| compound | space group | case | method | volume [Å³ per atom] | measured |
|---|---|---|---|---|---|
| Zn3CdMg2Te6 | No. 156 | - | r2SCAN | 31 | - |
| PbHg4Se4Te | No. 44 | - | optPBE-vdW | 34 | - |
| Tl2AlGaS4 | I-42m | - | vdW-DF | 28 | - |
| Tl2VF4 | No. 139 | ε_biax = +0.8% in the (001) plane | PET-OMat-S (machine-learned potential) | 18 | - |
| LaPdGa | P-6m2 | - | HSE06 | 23 | - |
| YScF6 | Fm-3m | - | PET-MAD-S 1.6+D3(BJ) (machine-learned potential) | 18 | - |
| Hf3ZrN2 | Amm2 | - | HSE06 | 16 | - |
| WTa | No. 67 | - | r2SCAN+SOC | 17 | - |
| InNb3 | No. 223 | - | BLYP | 20 | volume = 18.64 Å³/atom (diffraction) |
| BaSi2 | No. 212 | ε_biax = -1% in the (111) plane | SG4 | 24 | unstrained BaSi2 (P-3m1): volume = 25.20 Å³/atom (diffraction) |
| SrSe3 | No. 7 | - | PET-MAD-S 1.6 (machine-learned potential) | 29 | - |
| Fe8B3C | No. 89 | - | PBEsol | 9 | - |